Simulation summary

[rev-vdW-DF2] fcc Ca (Fm-3m, cubic): unit-cell parameter a = 5.456 Å; vs observed: a = 5.56 Å (α, fcc, 298 K)
[HSE] alpha-TeO2 (P41212): ε∞ = 4.55; vs observed: electronic permittivity = 5.38 (alpha, tetragonal paratellurite, single crystal, along c, 300 K, FT-IR reflectance)
[r²SCAN] AgTlSe2 (P-31m, trigonal): heat of formation = 0.0 eV/atom
[B3LYP] Ni2LuB2C (I4/mmm, tetragonal): unit-cell parameter a = 3.511 Å, lattice parameter c = 10.416 Å; vs observed: a = 3.472 Å (298 K)
[r²SCAN+D4] rock-salt RbI: theoretical Eg^dir = 4.49 eV; vs observed: band gap = 6.1 eV (rocksalt)
[LAK] Ga3Fe (P42/mnm, tetragonal): cell volume per atom = 16 Å3/atom; vs observed: volume = 16.07 Å³/atom (diffraction)
[r²SCAN] V4Ba2Te3O18 (C2/c, monoclinic): unit-cell parameter a = 19.897 Å, b-axis length = 5.672 Å, lattice parameter c = 14.824 Å, interaxial angle β = 99.09 degrees
[r²SCAN+rVV10] CaB3O3(OH)5·4H2O (P21/c): unit-cell parameter a = 8.249 Å, b-axis length = 11.903 Å, lattice parameter c = 10.501 Å, interaxial angle β = 114.46 degrees